DFT results

GaGdIr₃Y (R3m, No. 160), at a pressure of 4 GPa by hybrid DFT (HSE06) → volume 17 Å³/atom
CaMg₃Se₄ (Cm, No. 8), at a pressure of 1 GPa by hybrid DFT (HSE06) → volume 26 Å³/atom
ordered SnSe₁.₅S₀.₅ (Fmm2, No. 42) by DFT-PBEsol → volume 24 Å³/atom
ScTe (scandium monotelluride) (P6₃/mmc, No. 194), (0001)-plane biaxial strain: -0.8% by r2SCAN+SOC → volume 25 Å³/atom [experimental value: unstrained ScTe (P63/mmc): volume = 24.71 Å³/atom (293 K, diffraction)]
Co₃Se₄V (P-43m, No. 215) by DFT-PBEsol → volume 18 Å³/atom
AsAu₂CuS₄ (I-42m, No. 121) by DFT-PBEsol → volume 20 Å³/atom
MoPt₄V (Pmmm, No. 47) by MACE-MPA-0 (machine-learned potential) → volume 15 Å³/atom
RuAl5 (P2/m) by DFT (r2SCAN) → volume 15 Å³/atom
ordered YSc₀.₅Ga₀.₅N₂ (R3m, No. 160) by DFT (LDA) → volume 12 Å³/atom
CuGa3As2Se2 (P-4m2) by PET-MAD-S 1.6 (machine-learned potential) → volume 22 Å³/atom
ordered Mg₀.₅Zn₀.₅O (P-4m2, No. 115) by PET-MAD-S 1.6 (machine-learned potential) → volume 12 Å³/atom
Cl₂F₂La₂Se (R-3m, No. 166) by HSE06+D3(BJ) → volume 22 Å³/atom
CdO₆SiZn₃ (R3m, No. 160) by hybrid DFT (HSE06) → volume 11 Å³/atom
ordered ScZr₀.₅Ti₀.₅Au₄ (I4/mmm, No. 139) by PET-OMat-S (machine-learned potential) → volume 18 Å³/atom
FrRb₃SeTe (I2₁2₁2₁, No. 24) by PET-MAD-S 1.6 (machine-learned potential) → volume 50 Å³/atom
Ag2Cu2Sn (I4mm) by r2SCAN-L → volume 17 Å³/atom
Mg3Ca (Pm-3m) by PET-OMat-S (machine-learned potential) → volume 27 Å³/atom
GeO₆Y₂Zn (R3, No. 146) by optB86b-vdW → volume 12 Å³/atom
AgIn₂Sc₃Se₈ (R3m, No. 160) by MACE-MPA-0 (machine-learned potential) → volume 26 Å³/atom
CoCu₂Pt₆W₃ (Cmmm, No. 65) by SevenNet-l3i5 (machine-learned potential) → volume 15 Å³/atom
Mg₂NOSc₆ (Fm-3m, No. 225) by MS0 → volume 18 Å³/atom
As₂CdCuP₂Sr₄ (Pm, No. 6) by DFT-PBEsol → volume 27 Å³/atom
BiPd₃ (Pmmn, No. 59) by r2SCAN-L → volume 18 Å³/atom
Co₄Mo (I4/m, No. 87) by DFT (r2SCAN) → volume 12 Å³/atom